Calculated properties

PBEsol predicts that Al on the Si site (AlSi) in chalcopyrite magnesium silicon nitride (space group I4̄2d) (25% Al doping) has a net spin magnetisation per cell of 1 μ_B and a maximum spin magnetic moment on a single atom of 0.146 μ_B. PET-OMAD-S (machine-learned potential) predicts that ScIn3AlGaN6 (space group Cm) has a Hill shear modulus of 58.73 GPa, a modulus of elasticity (Hill average) of 155.7 GPa, a largest normal-mode wavenumber at the simulation cell's Brillouin-zone center of 674.4 cm-1 and an energy relative to the composition-weighted average of ScIn₃Al₂N₆ and ScIn₃Ga₂N₆ in their Cm forms of -0.446 meV/atom. SevenNet-0 (machine-learned potential) gives a neutral H interstitial (Hᵢ) in trigonal ordered W₀.₂₅Mo₀.₇₅Se₁.₂₅Te₀.₇₅ (space group P3m1) (36-atom supercell, elemental reference states) (remark: doubtful: it includes the strain energy of another functional's geometry) an energy of formation of 0.64 eV. RPBE predicts that monoclinic lanthanum scandate (space group P2₁/m) has a calculated bandgap energy of 4.19 eV. When LaScO3 (Pnma) is measured, the band gap is 6.0 eV (onset of optical conductivity). PBEsol predicts that tetragonal In₅IrLa (space group P4/mmm) has an electronic DOS in a window of about ±0.4 eV centered on the Fermi energy of 0.369 states/eV per atom. vdW-DF-cx gives the (001) surface of FeCo2 (space group Cmcm) (8.1 Å film) an electronic DOS in a window of about ±0.2 eV centered on the Fermi energy of 1.081 states/eV per atom, a spin polarization ratio near the Fermi energy of -50.28 % and a maximum spin magnetic moment on a single atom of 2.705 μ_B. HSE06+D3(BJ) predicts that a (110)-oriented zircon thorium germanate surface (12.8 Å thick film) has a calculated bandgap energy of 5.21 eV. PBE predicts that a neutral Ru monovacancy (VRu) in B2 ruthenium aluminide (32-atom supercell) has an electronic DOS in a window of about ±0.4 eV centered on the Fermi energy of 0.712 states/eV per atom. PBEsol gives a (010)-oriented monoclinic In₃PAsSb surface (space group Cm) (8.7 Å thick film) a γ_surf of 0.51 J/m². revPBE predicts that a (100)-oriented tetragonal FeLaSi surface (space group P4/nmm) (4.0 Å thick film) (remark: doubtful: it includes the strain energy of another functional's geometry) has a γ_surf of 1.22 J/m². PBEsol gives cubic AgAu₄Y (space group F4̄3m) a lattice parameter a of 7.692 Å. PBE+D3(BJ) predicts that a 2D sheet of monoclinic ordered Sb₂Se₁.₅Te₁.₅ (space group Pm) (layer count 1) (remark: doubtful) has an orientationally averaged effective hole mass (harmonic average) of 0.292 m_e. PET-OMat-S+D3(BJ) (machine-learned potential) predicts that β-copper(I) tetraiodomercurate(II) has an average volume per atom of 31.5 Å^3/atom. In the lab, it shows a volume of 32.45 Å³/atom (diffraction). r2SCAN predicts that tetragonal Al₂RuCo (space group P4/mmm) has an electronic DOS in a window of about ±0.2 eV centered on the Fermi energy of 0.460 states/eV per atom and a ⟨vF⟩ of 4.649 10⁵ m/s. r2SCAN+rVV10 predicts that a sheet of TiVP2Te6 (space group C2) (1 layer) (remark: doubtful) has an E_vac − EF of 4.57 eV. MACE-MPA-0 (machine-learned potential) predicts that rhombohedral ordered Cs₂Na₀.₅Li₀.₅CoF₆ (space group R3m) has an average volume per atom of 18.0 Å^3/atom. optB88-vdW predicts that the (11-20) surface of Ga4AlP2As3 (space group R3m) (7.9 Å film) (remark: doubtful: it includes the strain energy of another functional's geometry) has a γ_surf of 0.80 J/m². PBEsol predicts that TiMo3C2N2 (space group P-3m1) has an electronic DOS in a window of about ±0.4 eV centered on the Fermi energy of 0.335 states/eV per atom. HSE06@PBE gives Mg2GeSiN4 (space group Pc) a calculated largest spacing between adjacent energy levels near the Fermi level of 4.549 eV and a calculated energy of the lowest unoccupied state relative to the highest occupied state of 4.549 eV. SevenNet-0 (machine-learned potential) gives CsRbO2 (space group Imm2) a formation enthalpy of -1.03 eV/atom. MACE-MPA-0 (machine-learned potential) gives the (001) surface of SnSiO4 (space group P21) (9.4 Å film) a γ_surf of 0.33 J/m². PBE predicts that a (100)-oriented tetragonal Y₂Si₃N₄O₃ surface (space group P4̄2₁m) (3.8 Å thick film) has a γ_surf of 1.67 J/m². HSE06@PBE predicts that a (112̄0)-oriented trigonal ordered Hg₀.₅Zn₀.₅S surface (space group P3m1) (7.9 Å thick film) has a calculated bandgap energy of 2.51 eV. MACE-MPA-0 (machine-learned potential) gives a neutral Ge-on-Si antisite (GeSi) (site 12 of 13) in monoclinic ordered Ge₀.₁₈₇₅Si₀.₈₁₂₅ (space group Pm) (Si-rich limit, 32-atom supercell) an energy of formation of -0.01 eV. PBE gives a neutral Ta monovacancy (VTa) (site 1 of 2) in monoclinic Ta₄ZrC₅ (space group C2/m) (30-atom supercell) an electronic DOS in a window of about ±0.4 eV centered on the Fermi energy of 0.262 states/eV per atom. rVV10 gives GeSb2S2Te2 (space group R3m) a C13 of 23.18 GPa, a C33 of 42.67 GPa, a C44 of 21.65 GPa and a Poisson's ratio (Voigt–Reuss–Hill average) of 0.269. PBE predicts that a (112̄0)-oriented hexagonal NbSc surface (space group P6̄m2) (9.2 Å thick film) has a mean nearest-neighbour (NN) spacing of 2.778 Å, a film thickness t from the outermost nuclear positions of 8.022 Å and a shortest interatomic contact of 2.554 Å. LDA gives periclase (magnesium oxide) (remark: doubtful: it includes the strain energy of another functional's geometry) a formation enthalpy of -3.06 eV/atom. Experimentally, it has a formation enthalpy of -143.9 kcal/mol (rock salt). SevenNet-0 (machine-learned potential) gives Rh3Co2Ru7 (space group P-62m) a polycrystalline shear wave velocity of 2.005 km s⁻¹ and a Debye temperature ΘD from the average sound velocity of 282.9 K. PBEsol gives orthorhombic Nb₂HfC₃ (space group Immm) a calculated bandgap energy of 0.00 eV. vdW-DF2 gives a sheet of beta-GaS (space group P63/mmc) (1 layer) an orientationally averaged effective hole mass (harmonic average) of 2.423 m_e. r2SCAN+D3(BJ) predicts that F on the O site (FO) (site 2 of 4) in tetragonal La₂Na₂Si₃O₁₀ (space group I4/mmm) (5% F doping) has a calculated energy of the lowest unoccupied state relative to the highest occupied state of 0.000 eV.